DFT results

Task: estimate the MACE-MPA-0 (machine-learned potential) result for AcCd2BiO6 (R3) (R3 order with 71% unlike pairs).
Answer: volume 15.9 Å³ per atom

Q: What does r²SCAN give for BaCuAsF (P4/nmm)?
A: The volume is 20.4 Å³ per atom.

Task: estimate the PET-OMAD-S (machine-learned potential) result for lanthanum platinum selenide (La4PtSe3) (Cmmm).
Answer: volume 27.4 Å³ per atom

Task: estimate the r²SCAN result for BaPdSn2 (C2/c).
Answer: volume 28.1 Å³ per atom

Task: estimate the r²SCAN result for CaCo2Pb2 (I4/mmm).
Answer: volume 21.1 Å³ per atom

Task: estimate the EAM (force field) result for Co2Pt3Ni2 (I4mm) (+1.2% uniaxial strain along [110]).
Answer: volume 12.5 Å³ per atom

Task: estimate the PBEsol result for barium hafnium oxide (Ba5Hf4O13) (I4/mmm).
Answer: volume 14.9 Å³ per atom

Q: What does PBEsol give for sodium lithium selenide (NaLiSe) (Cmme)?
A: The volume is 25.6 Å³ per atom.

Task: estimate the PET-OMat-S (machine-learned potential) result for the La-Lu-Co-Sn compound La3LuCo4Sn2 (Amm2) (under 1.5 GPa).
Answer: volume 21.1 Å³ per atom

Task: estimate the r²SCAN result for calcium iridium oxide (Ca3IrO6) (Fm-3m).
Answer: volume 13.5 Å³ per atom

Q: What does PET-MAD-S 1.6 (machine-learned potential) give for Ga3AlNAs3 (R3m)?
A: The volume is 19.8 Å³ per atom.

Task: estimate the PET-MAD-S 1.6 (machine-learned potential) result for Sc4GeSe3 (P2/c) ((001) biaxial strain, ε = -3%).
Answer: volume 20.0 Å³ per atom

Task: estimate the PBEsol result for calcium iridium indium oxide (Ca2IrInO6) (C2/m).
Answer: volume 12.4 Å³ per atom

Q: What does rev-vdW-DF2 give for CN6O (Pnma)?
A: The volume is 13.2 Å³ per atom.
As measured, it has a volume of 13.58 Å³/atom (150 K, diffraction).

Q: What does CHGNet 0.3.0+D3(BJ) (machine-learned potential) give for AlN (Fm-3m) (+0.75% uniaxial strain along [001])?
A: The volume is 8.2 Å³ per atom.
In the lab, unstrained AlN (P63mc) shows a volume of 10.43 Å³/atom (diffraction).

Q: What does SOGGA give for SnGaF5 (C2/c)?
A: The volume is 14.7 Å³ per atom.